Simulation summary

AuAgCd6 (#166) was studied in DFT-PBE, where its density equals 9.811 g/cm³, its mean distance to the nearest neighbour equals 2.976 Å, its lattice constant a equals 4.885 Å, its lattice constant c equals 24.06 Å and its mean distance from the Cd site to its first shell of neighbours equals 3.049 Å.
Within DFT-PBE, YScInN3 (#156) ([11-20], [0001] shear strain component = +1.2%) (remark: doubtful) is found to have a mean electron effective mass of 0.49 electron masses.
When CuSbS2 (Pnma) is measured, the volume is 20.69 Å³/atom (diffraction). CuSbS2 (#166) was studied in DFT-PBEsol, where its volume equals 18.1 Å³ per atom.
Within PBE+U, Rb2NaGdCl6 (#225) is found to have a net magnetic moment of 0.70 μB per atom.
Within DFT-PBE, HfGeO4 (#47) is found to have a hole mass (harmonic mean over directions) of 2.028 m_e, a shear modulus (Hill average) of 102.0 GPa, a Young's modulus (Hill average) of 261.3 GPa, a Poisson's ratio (Hill average) of 0.281 and a longitudinal speed of sound in a polycrystal of 6.616 km/s.
SnGeSb4Se8 (#8) (uniaxial strain ε = +1.5% along [100]) was studied in HSE06@PBE, where its calculated smallest direct gap equals 0.456 eV.
Within LAK, Ac2ZnGe (#225) is found to have a density of states within about 0.2 eV of the Fermi level of 0.699 states/eV per atom and a mean Fermi velocity of 4.507 10⁵ m/s.
TaMo (Cmmm) (+1.6% biaxial strain in the (001) plane) was studied in DFT-PBEsol, where its density of states within about 0.2 eV of the Fermi level equals 0.686 states/eV per atom, its mean Fermi velocity equals 6.865 10⁵ m/s, its energy relative to the unstrained cell equals 8.298 meV/atom and its mean in-plane stress, positive in tension equals 4.895 GPa.